Calculated properties

Within r²SCAN, SrCa2WO6 in P-1 is found to have an atomic volume of 14.6 A^3/atom. Y2Ti5AlGe2 in I4/mmm was studied in GGA-PBE, where its atomic volume equals 19.3 A^3/atom. Li3SbSe4 in I-42m was studied in HSE, where its atomic volume equals 25.4 A^3/atom. RuOsTe4 in P2/m was studied in r²SCAN, where its atomic volume equals 23.1 A^3/atom. Cs4Mn3V4O15 in C2/m was studied in r2SCAN+U, where its atomic volume equals 18.9 A^3/atom. Within GGA-PBE, Fe2CuAl in I4/mmm is found to have an atomic volume of 12.2 A^3/atom. copper selenophosphate in Pmn21 was studied in r²SCAN, where its atomic volume equals 20.4 A^3/atom. As measured, Cu3PSe4 (Pmn21) has a volume of 20.45 Å³/atom (diffraction). Within r²SCAN, LiMn2Ti3O8 in C2/m is found to have an atomic volume of 11.3 A^3/atom.